DFT results

formula, symmetry, system, method, remark, result, measured
3R-molybdenum(IV) selenide, -, -, rev-vdW-DF2, -, lattice constant a 3.307 angstrom; unit-cell edge length c 19.46 angstrom; ρ 6.864 g/cm³; average nearest-neighbor distance ⟨dNN⟩ 2.540 angstrom; mean spacing of neighbouring layers 6.486 angstrom, "a = 3.292, c = 19.392 Å (3-layer polytype, powder); MoSe2 (2H, P63/mmc): density = 6.98 g/cm³"
Al₃N₂As, "Imm2, orthorhombic", "(100) slab, 8.2 Å film", r2SCAN+SOC, doubtful: it includes the strain energy of another functional's geometry, specific surface energy 0.99 J m⁻², -
K2NaNb3O9, P3m1, -, AM05, doubtful: it includes the strain energy of another functional's geometry, formation enthalpy -2.56 eV atom⁻¹, -
AlTaHfC, "P3̄m1, trigonal", "neutral Hf vacancy (V_Hf), 32-atom cell, from the pure elements", PBE, -, defect formation enthalpy ΔHf 5.54 eV, -